Computed values

r2SCAN predicts that HfTiTa2Ge2 (I4mm) has a mean atomic volume of 17.7 A^3/atom.
PET-OMat-S (machine-learned potential) predicts that rocksalt magnesium selenide (+2.4% uniaxial strain along [001], other dimensions held) has an E(ε) − E(0) of 4.032 meV atom⁻¹ and an applied uniaxial stress (σ > 0 for tension) of 2.397 GPa.
PET-MAD-S 1.6 (machine-learned potential) gives SrCuO2 (Cmcm) (at 5 GPa) (remark: without LO-TO splitting) a highest phonon wavenumber at q = 0 (without LO–TO splitting) of 601 1/cm. In experiments on SrCuO2 (Cmcm) at ambient pressure, the highest zone-centre phonon is 580 cm⁻¹ (single crystal, polarized far-infrared reflectivity fit).
PBEsol predicts that LaScNiCu intermetallic (Amm2, No. 38) has a mean density of states in a window of roughly ±0.2 eV centred on EF of 0.834 states/eV per atom, a VRH shear modulus G of 23.75 GPa, an isotropic Young's modulus in the Voigt–Reuss–Hill (VRH) scheme of 63.56 GPa, a direction-averaged Drude plasma frequency of 3.460 eV, a (ρλ)_avg over directions of 14.40 10⁻¹⁶ Ω m² and a ν_VRH of 0.338.
r2SCAN gives NbNi4Al5 (P4/mmm) a ΔHf of -0.63 eV atom⁻¹.
SG4 predicts that YSbO3 (R3m, No. 160) (at 1.5 GPa) has a theoretical direct gap Eg,dir of 3.646 eV.
CHGNet 0.3.0 (machine-learned potential) predicts that brookite titanium dioxide (Pbca, No. 61) (+2.25% shear strain between [100] and [001]) has a lowest ω_opt(Γ) (< 0 if imaginary) of 78.63 1/cm.
r2SCAN gives AgInGeO4 (I-4) (remark: doubtful) a mh* (harmonic average over directions) of 3.484 m_0.
PBEsol gives Hf4InGeN2 (P-6m2) (on the lattice of Hf4InSnN2) an ab-plane electron-phonon resistivity at 300 K of 23.57 μΩ-cm, a c-axis electron-phonon resistivity at 300 K of 50.92 μΩ-cm, an e-ph coupling constant of 0.460 and a mean free path le of conduction electrons at 300 K of 5.760 nm.
r2SCAN gives magnesium zinc oxide (Mg5ZnO6) (R32, No. 155) (+1% biaxial strain in the (0001) plane) a lattice constant a of 6.079 Å, a unit cell dimension c of 12.54 Å, a ρ of 3.511 g/cc, an average nearest-neighbour interatomic distance of 2.024 Å, a shortest Mg nearest-neighbour distance of 2.020 Å and a maximum distance from Mg to its first-shell neighbors of 2.090 Å.
r2SCAN gives Ti4PAsBiSb (P2/m, No. 10) (remark: without LO-TO splitting) a highest phonon wavenumber at q = 0 (without LO–TO splitting) of 436 1/cm.
r2SCAN gives yttrium scandium gold oxide (YScAu2O6) (P2/m, No. 10) a ⟨dNN⟩ (Y site, 4-fold coordination) of 2.162 Å.
vdW-DF2 gives 1T-NbTe2 (P-3m1) a mean density of states in a window of roughly ±0.2 eV centred on EF of 0.822 states/eV per atom and a mean carrier speed at the Fermi energy of 3.353 10⁵ m/s.
SCAN+rVV10 predicts that ordered Hf0.5Zr0.5Mg5 (C2/m, No. 12) has a ΔHf of 0.08 eV atom⁻¹.
r2SCAN gives zirconium boride (Zr2B) (R3m, No. 160) a lattice constant a of 3.209 Å, a unit cell dimension c of 34.51 Å, a ρ of 6.258 g/cc and an average nearest-neighbour interatomic distance of 2.506 Å.
PBEsol gives ordered NbW0.5Mo4.5 (Immm, No. 71) a mean atomic volume of 15.7 A^3/atom.
r2SCAN gives WNb2 intermetallic (P-1, No. 2) (on the lattice of WMo2) (remark: without LO-TO splitting) a highest phonon wavenumber at q = 0 (without LO–TO splitting) of 279 1/cm.
PBEsol gives ordered TaGe0.5Si1.5 (P4/nmm, No. 129) (on the lattice of W2GeSi3) an intrinsic resistivity at 300 K of 8.5 μΩ-cm. Experiment gives unstrained TaGe0.5Si1.5 (alloy, P6222) a resistivity of 73 μΩ cm (298 K).
SevenNet-l3i5 (machine-learned potential) predicts that magnesium mercury zinc telluride (MgHgZn2Te4) (P-4m2, No. 115) has a lowest ω_opt(Γ) (< 0 if imaginary) of 27.85 1/cm.
MS-PBEl predicts that SrCaPd2Zn intermetallic (Imm2, No. 44) has a mean density of states in a window of roughly ±0.2 eV centred on EF of 0.407 states/eV per atom.
HSEsol gives NbTaSi2C4 (P3m1, No. 156) a lowest ω_opt(Γ) (< 0 if imaginary) of 83.85 1/cm.
HSE06 predicts that Hf2BC (Amm2, No. 38) has a lowest ω_opt(Γ) (< 0 if imaginary) of 155.7 1/cm.
HSE06 predicts that PbSi3CGe3 (Pmm2, No. 25) (+2.4% biaxial strain in the (100) plane) has an E(ε) − E(0) of 14.18 meV atom⁻¹ and an average of the two in-plane principal stresses (tension taken as positive) of 4.492 GPa.
PET-OMAD-S (machine-learned potential) predicts that Ga2AlP2N (I-4m2, No. 119) has a ΔHf of -0.35 eV atom⁻¹.
r2SCAN+D3(BJ) gives C2BiO3 (C2/m, No. 12) (-0.8% biaxial strain in the (100) plane) a lowest ω_opt(Γ) (< 0 if imaginary) of 48.17 1/cm.
GFN1-xTB (tight binding) predicts that ordered Si0.5Ge0.5 (P21, No. 4) (-3% uniaxial strain along [100]) has an E(ε) − E(0) of 7.852 meV atom⁻¹ and an applied uniaxial stress (σ > 0 for tension) of -3.950 GPa.
HSE06 gives yttrium scandium indium nitride (YScIn2N4) (I4/mmm, No. 139) (at 4 GPa) a lattice constant a of 4.650 Å, a unit cell dimension c of 9.255 Å, a ρ of 6.962 g/cc, an average nearest-neighbour interatomic distance of 2.282 Å, a shortest In nearest-neighbour distance of 2.314 Å and a maximum distance from In to its first-shell neighbors of 2.327 Å.
PBEsol predicts that Zr2ZnGa5 (Cmmm) (remark: without LO-TO splitting) has a highest phonon wavenumber at q = 0 (without LO–TO splitting) of 252 1/cm.
SCAN+rVV10 gives Sc4Sb3Se (Pm-3m) a mean density of states in a window of roughly ±0.2 eV centred on EF of 0.287 states/eV per atom.
SevenNet-l3i5 (machine-learned potential) gives WVZrSnS8 (P-1, No. 2) a bulk modulus B0 of 31 GPa.
LDA gives hcp barium (started as hcp) (remark: doubtful) a mean carrier speed at the Fermi energy of 2.804 10⁵ m/s.
r2SCAN+D3(BJ) gives ScHAt2 (P63/mmc, No. 194) (on the lattice of YHAt2) (remark: without LO-TO splitting) a highest phonon wavenumber at q = 0 (without LO–TO splitting) of 855 1/cm.